Computed values

Crystal; Space group; Functional; Orientation-averaged shear modulus G [GPa]; Orientation-averaged Young's modulus [GPa]; Poisson's ratio (polycrystalline average); C11 [GPa]; C12 [GPa]; C13 [GPa]; measured
C15 MgCu2; -; rev-vdW-DF2; 37.4; 98.9; 0.324; 131; 74.8; 74.8; shear modulus = 36 GPa (Voigt average from measured stiffnesses), C11 = 125 GPa, C12 = 71.7 GPa
alpha-GeTe; R3m; vdW-DF-cx; 31.5; 75.4; 0.198; 102; 17.4; 24.9; shear modulus = 20 GPa (resonant ultrasound spectroscopy at room temperature), Young's modulus = 58.5 GPa (rhombohedral, ceramic, 300 K, derived from ultrasonic sound velocities), Poisson's ratio = 0.27 (resonant ultrasound spectroscopy at room temperature)
bcc elemental rubidium; -; r2SCAN; 0.939; 2.52; 0.342; 3.1; 2.4; 2.4; shear modulus = 0.91 GPa (bcc, 298 K), Young's modulus = 2.35 GPa (bcc), Poisson's ratio = 0.3 (bcc), C11 = 2.96 GPa (single crystal, 298 K), C12 = 2.5 GPa (bcc, 298 K)